Simulation summary

PBE+D3(BJ) predicts that ordered Cd0.5Hg0.5Br2 [P-4m2, No. 115] has a mean electronic relative permittivity of 4.313 and a long-wavelength refractive index (mean over directions) of 2.077. PET-OMat-S (machine-learned potential) predicts that PbTaCSn [P3m1, No. 156] has a volume of 21.6 Å³ per atom. LDA gives a sheet of MgZnPI a lattice constant a of 4.010 Å, a mean distance to the nearest neighbour of 2.466 Å, a height between the outermost atoms of 4.047 Å, a shortest distance from I to its first shell of neighbours of 2.846 Å and a longest distance from I to its first shell of neighbours of 2.846 Å. PBEsol predicts that Sr2HfTiO6 [Amm2, No. 38] ((010) plane strained biaxially by -0.8%) has a hole mass (harmonic mean over directions) of 1.248 m_e, an energy relative to the unstrained cell of 1.830 meV/atom and a mean in-plane stress, positive in tension of -2.627 GPa. rev-vdW-DF2 gives Co3Ni2Pd [P-3m1, No. 164] a density of states within about 0.2 eV of the Fermi level of 1.188 states/eV per atom, a spin polarisation near the Fermi level of -70.27 % and a largest spin moment on one atom of 1.693 μB. r2SCAN predicts that B2NP [P-4m2, No. 115] (Pm ordering, 67% unlike pairs) has a calculated band gap of 0.68 eV. SevenNet-0 (machine-learned potential) predicts that TiHfCN [I-4m2] has a bulk modulus of 267 GPa. PBEsol predicts that CdSnHg2Se4 [Pmmm, No. 47] ((001) plane strained biaxially by -3%) has a longest distance from Se to its first shell of neighbours of 2.899 Å and a strain normal to the (001) plane of 3.338 %. PBEsol predicts that a sheet of Cu2WS4 (+1% uniaxial strain in its plane, at right angles to a shortest lattice vector) has an electron effective mass of 1.26 electron masses. SevenNet-0 (machine-learned potential) predicts that LaYAl2O6 [I-42m, No. 121] (+0.8% uniaxial deformation along [100]) has a volume of 10.8 Å³ per atom. GW (G0W0@PBE) gives NbFeSb [F-43m] a calculated band gap of 0.31 eV. Experimentally, NbFeSb (F-43m) has a band gap of 0.41 eV (room-temperature FTIR reflectance). PBE predicts that SiGeN2O [Cc] (+1% uniaxial strain along [100]) has a lattice constant a of 9.304 Å, a lattice constant b of 5.668 Å, a lattice constant c of 5.024 Å, a density of 3.629 g/cm³, a mean distance to the nearest neighbour of 1.710 Å and a shortest distance from Ge to its first shell of neighbours of 1.785 Å. PBE gives ordered Cd0.5Zn0.5O [R3m, No. 160] (remark: without LO-TO splitting) a highest zone-center phonon of 513 cm⁻¹. PBEsol gives Sn3PtS7Se [R3m, No. 160] (-0.5% uniaxial deformation along [0001]) a hole mass (harmonic mean over directions) of 0.860 m_e, an energy relative to the unstrained cell of 0.172 meV/atom and a uniaxial stress, positive in tension of -0.481 GPa. WC predicts that wurtzite InP (+1% uniaxial deformation along [0001]) has a calculated smallest direct gap of 0.437 eV. When InP (P63mc) is measured, the band gap is 1.42 eV (nanostructure, 300 K, photoluminescence). TPSS predicts that ordered In0.5Al0.5Sb [Pmc21, No. 26] (remark: doubtful: it includes the strain energy of another functional's geometry) has a formation energy of -0.08 eV per atom. PET-OMat-S (machine-learned potential) predicts that 8H-SiC [P63mc] (+1.5% biaxial strain in the (10-10) plane) has a volume of 10.7 Å³ per atom. As measured, unstrained SiC (8-layer polytype, P63mc) has a volume of 10.34 Å³/atom (diffraction). SevenNet-l3i5 (machine-learned potential) predicts that PbSc2ZrO6 [I-42m] has a lowest optical phonon at the zone centre (negative if imaginary) of -247.2 cm⁻¹. PBE+D3(BJ) predicts that InNbS2Se2 [Pm, No. 6] has a shortest distance from Se to its first shell of neighbours of 2.646 Å and a longest distance from Se to its first shell of neighbours of 2.739 Å. MACE-MPA-0 (machine-learned potential) predicts that In4PBi3 [Amm2, No. 38] (-0.5% uniaxial deformation along [010]) has an energy relative to the unstrained cell of 0.055 meV/atom and a uniaxial stress, positive in tension of -0.117 GPa. PBEsol gives Cd2Zn2S3Se [P3m1, No. 156] a lattice constant a of 3.977 Å, a lattice constant c of 13.25 Å, a density of 4.856 g/cm³ and a mean distance to the nearest neighbour of 2.405 Å. PBE predicts that a 2D sheet of Bi2Te2Se (biaxial in-plane strain ε = +2%) (remark: without LO-TO splitting) has a highest zone-center phonon of 145 cm⁻¹. PBE predicts that K2BaSi4 [Ima2] (+0.8% uniaxial strain along [010]) has a lattice constant a of 10.00 Å, a lattice constant b of 19.35 Å, a lattice constant c of 8.954 Å, a density of 2.513 g/cm³, a mean distance to the nearest neighbour of 2.807 Å and a shortest distance from Si to its first shell of neighbours of 2.404 Å. PBEsol predicts that HgZnTe2 [R3m] (-1.2% biaxial strain in the (0001) plane) has a lowest optical phonon at the zone centre (negative if imaginary) of 27.93 cm⁻¹. PBE gives scheelite HfGeO4 (+1.5% uniaxial deformation along [110]) a volume of 10.7 Å³ per atom. As measured, unstrained HfGeO4 (I41/a) has a volume of 10.34 Å³/atom (diffraction). PET-OMat-S (machine-learned potential) gives Si [P63/mmc, No. 194] a volume of 14.5 Å³ per atom. When Si (Fd-3m) is measured, the volume is 20.02 Å³/atom (298 K, diffraction). PBE0 gives Zr2HfSiO8 [Cmm2, No. 35] a calculated band gap of 4.91 eV. PET-OMAD-S (machine-learned potential) gives TiNbC2 [P4/mmm, No. 123] an elastic constant C44 of 125.3 GPa, a Poisson's ratio (Hill average) of 0.242, a longitudinal speed of sound in a polycrystal of 8.479 km/s, a transverse speed of sound in a polycrystal of 4.944 km/s and an elastic Debye temperature of 745.9 K. PET-OMat-S (machine-learned potential) gives VN [P63/mmc, No. 194] ((0001) plane strained biaxially by +0.5%) an energy relative to the unstrained cell of 0.937 meV/atom and a mean in-plane stress, positive in tension of 3.438 GPa. HSE06@PBE gives Ga4Al2P3As3 [Cm] (+1% uniaxial strain along [010]) a calculated smallest direct gap of 1.621 eV. rev-vdW-DF2 predicts that Zn2SSe [Amm2] has a formation energy of -0.44 eV per atom. EAM (force field) predicts that Co3Ni4Cu [P4mm, No. 99] (-1% uniaxial deformation along [100]) has an energy relative to the unstrained cell of 0.753 meV/atom and a uniaxial stress, positive in tension of -2.200 GPa.